{"compound": "HfFe6Ge6", "space_group": "P6/mmm", "system": "(10-10) in-plane biaxial strain of -0.8%", "method": "BLYP", "electronic density of states near the Fermi level (within about 0.4 eV) [states/eV per atom]": 0.972, "spin polarisation near the Fermi level [%]": -33.93, "largest atomic spin magnetic moment [Bohr magnetons]": 1.521, "experimental value": "unstrained HfFe6Ge6 (P6/mmm): ordered moment 1.9 μB (for Fe, powder neutron diffraction at low temperature)"}